* Pt2LaB (space group P6_222), +4.5% biaxial strain in the (0001) plane: PBEsol DOS within ~0.4 eV of EF 0.386 states/eV per atom
* Al2NiTi (space group Pmc2_1): vdW-DF-C09 DOS within ~0.2 eV of EF 0.765 states/eV per atom
* ordered Si0.5Sn0.5 (space group Pm-3m): GFN1-xTB (tight binding) average volume per atom 17 Å^3/atom
* ordered SnS1.5Se0.5 (space group P2_1/m), -2.25% biaxial strain in the (001) plane: PBE0@PBE computed E_gap 2.1 eV
* Pt2NCl (space group P-4m2): PBEsol ΔHf 0.3 eV atom⁻¹
* Pt3W4 (space group I4mm): revPBE DOS within ~0.2 eV of EF 0.617 states/eV per atom
* TiSn2SiO8 (space group Cmm2): PBEsol me* 1.35 m0
* cubic SrCl2: SevenNet-0 (machine-learned potential) longitudinal sound speed in the polycrystalline material 4.380 km/s, transverse acoustic velocity vT in polycrystalline form 2.258 km/s, elastic-constant Debye temperature TD 244.4 K [lab value: longitudinal speed of sound = 4.152 km/s (fluorite, single crystal, 300 K, isotropic Hill average from single-crystal elastic constants, ultrasonic pulse), transverse speed of sound = 2.168 km/s (fluorite, 300 K, isotropic Hill average from single-crystal constants, pulse ultrasonic elastic constants), Debye temperature = 235.7 K (fluorite, single crystal, 300 K, from elastic constants, isotropic Hill average from single-crystal elastic constants, ultrasonic pulse)]
* rhombohedral perovskite AlLaO3, +1% biaxial strain in the (0001) plane: PET-OMat-S+D3(BJ) (machine-learned potential) average volume per atom 11 Å^3/atom [lab value: unstrained AlLaO3 (R-3c): volume = 11.05 Å³/atom (diffraction)]
* GaIn3Sc3N7 (space group R3m): PET-OMAD-S (machine-learned potential) ΔHf -0.8 eV atom⁻¹
* Be2CaCS (space group P3m1), +3.6% biaxial strain in the (0001) plane: PBE static dielectric constant 16
* NiCoRuSi6 (space group Imm2): PBEsol ΔHf -0.5 eV atom⁻¹
* ordered Ge0.75Sn0.25 (space group C2/m): PBE DOS within ~0.2 eV of EF 0.078 states/eV per atom
* LaHfNO2 (space group Pmma), at 9 GPa: PBE0@PBE computed minimum direct band gap 3.202 eV [lab value: LaHfNO2 (Pnma) at ambient pressure: band gap = 3.35 eV]
* SnAgNi2 (space group F-43m): PBE theoretical density 9.438 g/cm^3, mean nearest-neighbor separation 2.699 Å, a-axis length 6.232 Å, average nearest-neighbor distance at the 8-coordinate Ni site 2.699 Å
* LiNO3 (space group R-3c), +1% uniaxial strain along [11-20], other dimensions held: PBEsol+D3(BJ) ΔE vs. the undeformed cell 0.344 meV per atom, uniaxial normal stress (compression negative) 1.191 GPa
* Nb2CN (space group Pmmn), -1% uniaxial strain along [001]: r2SCAN DOS within ~0.2 eV of EF 0.396 states/eV per atom
* VPtTe4 (space group P2/m), -1.5% uniaxial strain along [001]: LDA DOS within ~0.2 eV of EF 0.672 states/eV per atom, spin polarisation near the Fermi level 54.53 %, largest local spin magnetic moment μ_spin 1.626 Bohr magnetons
* CsCl-type CsBr, -2.4% biaxial strain in the (110) plane: PET-OMAD-S (machine-learned potential) lowest zone-center optical phonon frequency (negative if imaginary) 64.01 1/cm
* W2ReS5Se, sheet: PBEsol (remark: doubtful) work function 3.8 eV
* ScY (space group P-6m2), +0.75% uniaxial strain along [0001]: rSCAN DOS within ~0.2 eV of EF 1.821 states/eV per atom, mean carrier speed at the Fermi energy 2.660 10⁵ m/s
* C15 Rh2Lu (space group Fd-3m): PBEsol DOS within ~0.2 eV of EF 0.583 states/eV per atom
* CsCl-type RuSi (space group Pm-3m): RPBE average volume per atom 13 Å^3/atom
* TiVSi2 (space group Pmmm): PBE ΔHf -0.4 eV atom⁻¹